| Crystal | Symmetry | System | Method | Remark | Result | observed |
|---|---|---|---|---|---|---|
| NaCaYF6 | P3 | - | DFT-HSE06 | - | calculated maximum gap around the Fermi energy 9.946 eV; calculated electronic gap between occupied and empty levels 9.946 eV | - |
| Nb2AsP | Pc | Ta substituting for Nb (next to 1 As and 5 P), 1 in 16 | DFT-HSE06 | doubtful: the k-points may have missed a band edge, or a crossing of bands | calculated maximum gap around the Fermi energy 0.337 eV; calculated electronic gap between occupied and empty levels 0.337 eV | - |
| Ti3GeO8 | Cmmm | neutral V(O) (site 3 of 3), 24 atoms per supercell | vdW-DF-C09 | - | calculated maximum gap around the Fermi energy 1.303 eV; calculated electronic gap between occupied and empty levels 1.303 eV | - |
| KMnSbCl6 | P312 | neutral Cu(i), 27 atoms per supercell | HLE16 | doubtful | calculated maximum gap around the Fermi energy 1.342 eV | - |
| FrRbSb3 | Fmmm | - | DFT-HSE06 | - | calculated maximum gap around the Fermi energy 0.483 eV; calculated electronic gap between occupied and empty levels 0.483 eV | - |
| tritin tetraoxide (Sn3O4) | P2_1/c | Cd(Sn) (6-fold site), sublattice concentration 1/12 | DFT-HSE06 | - | calculated maximum gap around the Fermi energy 1.627 eV; calculated electronic gap between occupied and empty levels 0.000 eV | Sn3O4 (P21/c): band gap = 2.46 eV (powder, nanostructure, UV-vis diffuse reflectance) |
| Zn2Cr3AlSe8 | R-3m | neutral Cr interstitial, 28-atom cell | DFT-r2SCAN | - | calculated maximum gap around the Fermi energy 0.365 eV; calculated electronic gap between occupied and empty levels 0.000 eV | - |
| Na2LiRhH6 | Fm-3m | - | DFT-HSE06 | - | calculated maximum gap around the Fermi energy 4.186 eV; calculated electronic gap between occupied and empty levels 4.186 eV | - |